Q: What does r2SCAN give for the (10-11) surface of Mo3N2 (R-3c) (6.2 Å film)?
A: The electron work function is 4.05 eV.

Task: estimate the MS0 result for the (100) TaNb2Ge2 surface (P4/mbm) (10.2 Å film).
Answer: electron work function 4.24 eV

Task: estimate the WC result for the (001) surface of Hf4AuS8 (F-43m) (5.2 Å film).
Answer: electron work function 4.10 eV

Q: What does r2SCAN give for the (010) Sr5Si4 surface (C2/m) (4.8 Å film)?
A: The electron work function is 2.41 eV.

Task: estimate the WC result for a (11-20)-oriented film of Sc4Pt2CuZn (about 9 Å thick ({110} on the underlying cubic axes)).
Answer: electron work function 3.05 eV

Q: What does PBEsol give for the (010) Ta3Nb2VC6 surface (C2/m) (9.3 Å film)?
A: The electron work function is 3.86 eV.

Task: estimate the TASK result for the (100) orthorhombic perovskite NaOsO3 surface (10.7 Å film).
Answer: electron work function 5.04 eV

Q: What does PBEsol give for the (11-20) Fe3CoNi surface (R3m) (3.7 Å film) (remark: not the ground state)?
A: The electron work function is 4.28 eV.

Q: What does PBEsol give for the (110) CsCl-type DyCd surface (13.1 Å film)?
A: The electron work function is 3.40 eV.

Q: What does PBEsol give for a (110)-oriented film of Ta3Cr (about 9 Å thick, with W for the outermost Cr)?
A: The electron work function is 4.85 eV.

Q: What does r2SCAN give for the (100) Ta8Zn surface (I4/mmm) (9.6 Å film)?
A: The electron work function is 3.89 eV.

Task: estimate the HSE06 result for the (10-10) Ti3Ni3GeSi2 surface (P-62m) (21.0 Å film).
Answer: electron work function 3.53 eV

Task: estimate the HSE06 result for the (101) Ta3B2 surface (P4/mbm) (8.7 Å film).
Answer: electron work function 3.88 eV

Q: What does PBEsol give for the (100) U2Ni2In surface (P4/mbm) (3.7 Å film)?
A: The electron work function is 3.62 eV.

In experiments on MoO2 (monoclinic distorted rutile, P21/c), the work function is 5.15 eV (VLEED).
Q: What does r2SCAN give for the (101) rutile MoO2 surface (7.8 Å film) (remark: doubtful)?
A: The electron work function is 4.31 eV.

Q: What does r2SCAN give for the (110) ScZrNi2 surface (Fm-3m) (6.7 Å film)?
A: The electron work function is 3.52 eV.